DFT results

PtBrCl in P2_1 by HSE06+D3 -> ΔHf -0.4 eV atom⁻¹
ε-InAu3 by r²SCAN -> shear modulus μ 16 GPa, modulus of elasticity in tension 47 GPa
Ru2VTa in Fm-3m by r²SCAN -> maximum local magnetic moment 1.57 Bohr magnetons, net magnetization 0.00 T, modulus of the electron spin polarization P(EF) 0.0 %, energetic preference for ferromagnetism over the lowest-lying alternative ordering -122 meV per magnetic atom
double perovskite IrYSr2O6 in P2_1/c by r²SCAN -> ΔHf -2.6 eV atom⁻¹
Cs2Mn4SnTe3 in Amm2 by r²SCAN -> average volume per atom 33 Å3/atom
NbCuLiO4 in C2/c by r2SCAN+D4 -> calculated minimum direct band gap 1.57 eV
Pb4SeBr6 in Imm2 by r2SCAN+rVV10 -> ΔHf -1.0 eV atom⁻¹
CeNiGeN in P4/nmm by r²SCAN -> ρ_calc 7.72 g/cm³, decomposition energy (negative if stable) 5 meV/atom, E_coh 5.30 eV atom⁻¹, density of states at the Fermi level 0.75 per eV per atom
AlLiNa2As2 in Ibam by HSE06 -> calculated energy band gap 2.0 eV
AgCsCl2 in Cmcm by rev-vdW-DF2 -> average volume per atom 29 Å3/atom [experiment: volume 29.84 Å³/atom (diffraction)]
NiRb2Cl6 in Fm-3m by HSE06 -> calculated minimum direct band gap 1.69 eV
CdFe7N2 in P4/mmm by r²SCAN (remark: the magnetic order is undecided) -> net magnetic moment μ 1.8 μB per atom
Co2HfP2 in Pnma by r²SCAN -> bulk elastic modulus 197 GPa
W3Te2SeS3 in Cm by r2SCAN+D4 -> average volume per atom 21 Å3/atom
Mg2SeS in R-3m by r²SCAN -> average volume per atom 19 Å3/atom
La2Ba3Ge3 in P6_3/mcm by r²SCAN -> net magnetic moment μ 0.0 μB per atom
PbAg4BaS4 in P-3m1 by HSE06 -> net magnetic moment μ 0.0 μB per atom
GaCuTa in Cmcm by r²SCAN -> ρ_calc 12.27 g/cm³, decomposition energy (negative if stable) -6 meV/atom, E_coh 5.15 eV atom⁻¹, density of states at the Fermi level 0.32 per eV per atom
LiV3O6(TeO3)2 in P-1 by r²SCAN -> net magnetic moment μ 0.0 μB per atom
InPb2CsO6 in C2/m by r²SCAN -> ΔHf -1.3 eV atom⁻¹
LiBO2 in P21/c by r²SCAN -> ρ_calc 2.23 g/cm³, decomposition energy (negative if stable) 38 meV/atom, E_coh 5.89 eV atom⁻¹ [experiment: density 2.18 g/cm³]
ThNCl in P4/nmm, (001) surface by r2SCAN+D4 -> E_vac − E_VBM 6.0 eV
Ag2TlNaF6 in P2_1/c by r2SCAN+rVV10 -> ΔHf -1.9 eV atom⁻¹
fluorite-type RhH2 by r2SCANh -> net magnetic moment μ 0.0 μB per atom
Bi3Sn3AuPd in R3m by r²SCAN -> bulk elastic modulus 41 GPa
MnCaLi3N3 in R-3 by r²SCAN -> ρ_calc 3.04 g/cm³, decomposition energy (negative if stable) -25 meV/atom, E_coh 3.86 eV atom⁻¹
GaLu3N in Pm-3m by r²SCAN -> calculated energy band gap 0.0 eV
Mn4ZnS5 in P3m1 by r2SCAN+rVV10 -> ΔHf -1.1 eV atom⁻¹
C14 Laves phase Os2Gd by GGA-PBE -> ρ_calc 16.25 g/cm³, decomposition energy (negative if stable) -144 meV/atom, E_coh 7.07 eV atom⁻¹, density of states at the Fermi level 1.10 per eV per atom
RbRhF4 in I4/mcm by r²SCAN -> average volume per atom 16 Å3/atom
Zn2BiNa3O6 in C2/m by GLLB-SC -> calculated bandgap Eg from the GLLB-SC potential 3.14 eV
IrLuS3 in Pnma by HSE06 -> calculated minimum direct band gap 2.26 eV